Formula, Space group, Case, Method, Remark, Result, experiment
Cs2SiF6, Fm-3m, -, r²SCAN+rVV10, -, volume 19 Å³ per atom, volume 19.52 Å³/atom (diffraction)
MoSeTe, P3m1, "isolated sheet, 2 layers", rev-vdW-DF2, doubtful, hole mass (harmonic mean over directions) 1.777 m_e, -
α-GeTe, R3m, "(11-20) surface, 16.9 Å film", DFT (LDA), -, electron affinity 4.4 eV, "GeTe (R3m): electron affinity 4.2 eV (2e+20 carriers per cm³, from Al-Al2O3-GeTe junction, tunnelling)"
InAl₅N₆, P3m1, "neutral Al-on-In antisite (AlIn), 48-atom cell, from the pure elements", DFT-PBEsol, -, formation energy -3.8 eV, -
HfNbZr₄Ti₂Si₈, Pm, -, PET-OMAD-S (machine-learned potential), -, shear modulus (Hill average) 91.76 GPa; Young's modulus (Hill average) 227.2 GPa; highest zone-centre vibration of the computed cell 421.0 cm⁻¹; energy of mixing from HfZr2TiSi4 and NbZr2TiSi4 in the Pm structure -2.408 meV/atom, -
ordered In₀.₅Ga₀.₅Se, P-3m1, -, HSE06@PBE, -, theoretical band gap 1.1 eV, -
BiSbSeTe2, C2/m, "sheet, 1 layer", PBE+D3(BJ), -, mean distance to the nearest neighbour 2.984 Å; height between the outermost atoms 7.194 Å; lattice constant a 4.215 Å; lattice constant b 7.315 Å, -
Li₃AuH₄O₄, Cm, -, PBE0@PBE, -, theoretical band gap 3.8 eV, -
(0 0 1)-oriented MgTiO₃ surface, C2/m, 5.9 Å film, rigid-ion Morse (force field), -, surface energy 1.1 J/m², -
La₃Pd₂, R-3, -, SevenNet-l3i5 (machine-learned potential), -, volume 28 Å³ per atom, -
(1 0 0)-oriented InAl₆ surface, C2/m, 9.4 Å film, PET-OMAD-S (machine-learned potential), -, surface energy 0.9 J/m², -
rock-salt LaSb, Fm-3m, "neutral Sb vacancy, 32-atom cell", DFT-PBE, -, density of states within about 0.4 eV of the Fermi level 0.332 states/eV per atom, -
ordered MgS₀.₈₇₅Se₀.₁₂₅, P3m1, "neutral S vacancy (VS) (site 6 of 7), 48-atom cell, from the pure elements", DFT-PBEsol, -, formation energy 4.2 eV, -
ScInGa₂O₆, R3, -, SevenNet-0 (machine-learned potential), -, elastic Debye temperature 488.1 K, -
(11-20)-oriented ordered In₀.₅Al₀.₅P₀.₅Sb₀.₅ surface, R3m, 10.8 Å film, PBE+D3(BJ), -, ionization energy 5.0 eV, -
ZnSnO3, Ibam, -, MACE-MPA-0 (machine-learned potential), -, volume 18 Å³ per atom, -